Simulation summary

optB88-vdW predicts that Ge5Si2C9 [Pm] has a DOS near EF (about ±0.4 eV) of 0.171 states/eV per atom. LDA gives CaLaAgTe3 (calcium lanthanum silver telluride) [P21/m] (remark: doubtful: it includes the strain energy of another functional's geometry) a ΔEf of -1.26 eV per atom. GGA-PBEsol gives intermetallic Sc3Au2Zn4 [C2/m] a V/N of 17.1 A^3/atom. HISS predicts that Al_Zn in AuZnGe (gold zinc germanide) [F-43m] (site fraction 1/8) has a DOS near EF (about ±0.4 eV) of 0.229 states/eV per atom. r2SCAN+D3(BJ) gives intermetallic V2CuGa [P21/m] a V/N of 12.9 A^3/atom. MACE-MPA-0 (machine-learned potential) predicts that Zn_Ga (site 5 of 5) in Ga5AlN3As3 [P3m1] (site fraction 1/15) has a ΔE_sub of 0.21 eV. GGA-PBEsol gives open-framework Si (Si24) [Cmcm] a length of lattice vector a of 3.824 angstrom, a lattice parameter b of 10.70 angstrom and a cell parameter along the c axis of 12.66 angstrom. As measured, Si (Cmcm) has a = 3.818, b = 10.692, c = 12.637 Å (powder X-ray diffraction, on the paper's own axes). r²SCAN predicts that BaGe6 (barium germanide) [P21/m] has a DOS near EF (about ±0.4 eV) of 0.292 states/eV per atom.